Calculated properties

Crystal	Symmetry	Functional	Volume [Å³/atom]	experiment
SrLa2Ni9In6	#191	r²SCAN	18.1	-
K2Pb2Te3	#199	r2SCAN+rVV10	35.4	-
Cd2Zn2PSeSBr	#4	r²SCAN	24.9	-
BeSO4	#148	r2SCAN+rVV10	11.6	BeSO4 (I-4): volume = 11.59 Å³/atom (diffraction)
Hf2TiAu2C2	R-3m	r²SCAN	14.9	-
Sn3GeSe4	#26	r2SCAN+rVV10	26.4	-
LaPbGe	#63	r²SCAN	28.6	-
Ag5BiF8	#119	r²SCAN	14.8	-
Rb3W2O8	C2/c	r²SCAN	20.0	-
Bi6Zn2Te4Se2S5	#164	r2SCAN+rVV10	28.3	-
BiSc3Ti5O16	C2/m	r²SCAN	12.8	-
CoNi2Bi2S2	#12	r2SCAN+rVV10	17.8	-